Calculated properties

Experimentally, Tl5Te3 (I4/mcm) has a formation enthalpy of -220 kJ/mol (experimental value quoted from earlier work).
Task: estimate the PBE result for tetragonal Tl$_{5}$Te$_{3}$ [I4/mcm, #140].
Answer: formation energy per atom -0.28 eV/atom